Calculated properties

HSE12 gives Sc3SiSe [P21/m] a density of states within about 0.2 eV of the Fermi level of 0.560 states/eV per atom.
EAM (force field) predicts that a Ni₂Pt₂Fe(112̄0) slab [R3m] (8.0-Å-thick slab) has a surface energy of 2.50 J/m2.
r2SCAN predicts that LaTi15Ni8 [Imm2] has a density of states within about 0.4 eV of the Fermi level of 1.359 states/eV per atom.
PBEsol predicts that Co₂ZrP₂ [I4/mmm] has a volume of 12.4 Å³/atom.
HSE06 gives Zr substituting for W (11-fold site) in WAl3 [C2/m] (12.5% Zr) a density of states within about 0.4 eV of the Fermi level of 0.193 states/eV per atom.
r2SCAN predicts that an InHgPSe(112̄0) slab [R3m] (8.4-Å-thick slab) has a computed smallest direct gap of 1.382 eV.
LDA predicts that a neutral Cd vacancy defect (Vac(Cd)) (site 2 of 5) in HgCd₇S₇Se [Cm] (32-atom supercell) has a computed widest gap near the Fermi level of 0.660 eV and a computed gap between filled and empty levels of 0.000 eV.
r²SCAN+rVV10 gives GaAlZn₄Hf₁₀ [Cmmm] a density of states within about 0.4 eV of the Fermi level of 0.754 states/eV per atom and an energy of mixing from Hf5Zn2Al and Hf5Zn2Ga in the I4/mmm structure of 0.546 meV/atom.
PBEsol gives an AgV₄Te₈(001) slab [F4̄3m] (16.3-Å-thick slab) a work function of 4.95 eV.
HISS predicts that an IrTi₂Si₂(100) slab [P4/mbm] (9.1-Å-thick slab) (remark: doubtful: it includes the strain energy of another functional's geometry) has a surface energy of 2.56 J/m2.
PBEsol predicts that P substituting for O in ZrGeO4 [I41/amd] (1 in 24) has a net spin moment of the cell of 1 μB and a largest spin moment on one atom of 0.336 μB.
WC predicts that PtNi [C2/m] has a magnetic moment of 0.55 μB/atom. As measured, Ni0.5Pt0.5 (alloy, Fm-3m) has a saturation moment per atom of 0.22 μB (average moment per atom).
mBEEF gives an YMg₂(001) slab [I4₁/amd] (20.6-Å-thick slab) (remark: doubtful: it includes the strain energy of another functional's geometry) a surface energy of 0.85 J/m2.
SOGGA predicts that PtNiCu6 [C2/m] has a density of states within about 0.2 eV of the Fermi level of 0.424 states/eV per atom.
r2SCAN predicts that neutral antisite Sc on the Ba sublattice (Sc(Ba)) (site 1 of 2) in TaSc₂Ba₃O₉ [P3̄m1] (30-atom host supercell, chemical potentials taken from the elemental phases) has a formation energy of -1.91 eV.
PET-MAD-S 1.6 (machine-learned potential) predicts that the (100) surface of SrPdAuSn2 [P4/nmm] (4.7 Å film) has a surface energy of 0.70 J/m2.
r2SCAN gives a Cu₂AgCo₃(112̄0) slab [P3m1] (7.7-Å-thick slab) (remark: doubtful: the cells may differ in a second way, such as a distortion that only some of them made, so their differences needn't come from the stated change) a work function of 4.29 eV.
optPBE-vdW predicts that a Br atom occupying a Te lattice site (Br(Te)) in Th3P4-type La₃Te₄ (site fraction 1/16) (remark: doubtful: it includes the strain energy of another functional's geometry) has a substitution energy of -0.23 eV.
r2SCAN predicts that Cr₂WTiN₂ [P4mm] has a lattice constant a of 2.940 Å and a lattice constant c of 7.217 Å.
PBEsol predicts that V substituting for Si in TaSi2 [P3212] (1 in 18) has a density of states within about 0.4 eV of the Fermi level of 0.354 states/eV per atom.
PBEsol gives Ni₂Fe₂Mn [C2/m] (remark: doubtful) a volume of 10.3 Å³/atom.
HSE06 predicts that the (001) surface of CV2 [Pbcn] (12.5 Å film) (remark: doubtful: it includes the strain energy of another functional's geometry) has a surface energy of 3.34 J/m2.
HSEsol gives a neutral Au vacancy defect (Vac(Au)) in Sn₂AuNi₂ [P3m1] (30-atom supercell) a density of states within about 0.4 eV of the Fermi level of 0.313 states/eV per atom.
r²SCAN+D4 gives a neutral Cu vacancy defect (Vac(Cu)) (site 1 of 5) in Cu₇Ag [P2/m] (32-atom supercell, Cu-rich conditions) a formation energy of 1.33 eV.
PBEsol predicts that Fe2RhAu [P4/mmm] has a density of states within about 0.4 eV of the Fermi level of 0.829 states/eV per atom, a spin polarisation near the Fermi level of -30.88 % and a largest spin moment on one atom of 2.920 μB.
HSE06 predicts that a (001) slab of CaV₂O₆ (calcium metavanadate) [C2/c] (11.1-Å-thick slab) has a computed smallest direct gap of 4.266 eV.
r2SCAN predicts that a neutral F interstitial (Fᵢ) in AuAgSr₂O₄ [C2/m] (24-atom supercell) (remark: doubtful: the moment doesn't fit the electron count, so bands are partly filled on this k-mesh) has a computed widest gap near the Fermi level of 1.511 eV and a computed gap between filled and empty levels of 0.000 eV.
LDA gives a sheet of VS₂ (vanadium(IV) sulfide) [Cmce] (2L) (remark: doubtful) a work function of 6.35 eV.
HSE12s predicts that the (11-20) surface of BaSrPtGe [R3m] (4.4 Å film) has a computed band gap of 0.00 eV.
PBEsol+DMFT gives a sheet of MoZrTi₂Te₈ a largest lasting moment of a d shell in the paramagnet of 1.501 μB and a largest instantaneous moment of a d shell of 2.284 μB.
HISS predicts that a neutral Bi vacancy defect (Vac(Bi)) in BiPdMg₄ [C2/c] (24-atom supercell) has a density of states within about 0.4 eV of the Fermi level of 0.298 states/eV per atom.
HSE06 predicts that NaAlI4 [I-4] has a computed smallest direct gap of 4.982 eV and a hole mass (harmonic mean over directions) of 2.129 m_e.